Computed values

PBE gives SiMoTa2O8 in P-4m2 a D_calc of 8.102 g/cc, a mean nearest-neighbour distance of 1.979 Å, a unit cell dimension a of 3.479 Å, a c-axis length of 10.39 Å and a ⟨dNN⟩ (Mo site, 4-fold coordination) of 2.027 Å.
LDA gives hexagonal InGaO3 (ε_biax = -3% in the (11-20) plane) a volume of 11.0 A^3/atom. Experimentally, unstrained InGaO3 (P63/mmc) has a volume of 11.42 Å³/atom (diffraction).
optB88-vdW gives cubic rhenium trioxide in Pm-3m (P = 15 GPa) a volume of 12.6 A^3/atom. In experiments on ReO3 (Pm-3m) at ambient pressure, the volume is 13.02 Å³/atom (diffraction).
PBE gives HfWO5 in I4mm (P = 9 GPa) an electron band mass of 0.44 m_e.
PBEsol predicts that Mn2SeTe in R-3m (applied [11-20]–[1-100] shear of +2.4%) has a highest spin magnetic moment among all atomic sites of 3.991 μB, a total energy per atom referenced to zero strain of 1.332 meV/atom and a τ_shear of 0.880 GPa.
GFN1-xTB (tight binding) predicts that AlB5P6 in Cm (remark: without LO-TO splitting) has a top zone-centre optical mode of 766 1/cm.
PET-MAD-S 1.6 (machine-learned potential) predicts that NaCl-type barium sulfide (+2% uniaxial deformation along [001]) has a volume of 33.5 A^3/atom. Experimentally, unstrained BaS (Fm-3m) has a volume of 32.58 Å³/atom (diffraction).
PBEsol predicts that TiCoNiSi6 in I4mm (at 6 GPa) has a calculated energy gap of 0.00 eV.
r2SCAN gives WMo2N3 in P6_3/mmc (ε_biax = -2.4% in the (0001) plane) a mean density of states in a window of roughly ±0.4 eV centred on EF of 0.452 states/eV per atom.
PW91 gives Cd2AsCl in P3m1 (+1% uniaxial strain along [0001]) (remark: without LO-TO splitting) a top zone-centre optical mode of 204 1/cm.
WC predicts that magnesium (Mg) in Im-3m (remark: doubtful) has an average vF of 10.99 10⁵ m/s.
MACE-MPA-0 (machine-learned potential) gives 9R-barium germanate (remark: without LO-TO splitting) a top zone-centre optical mode of 638 1/cm.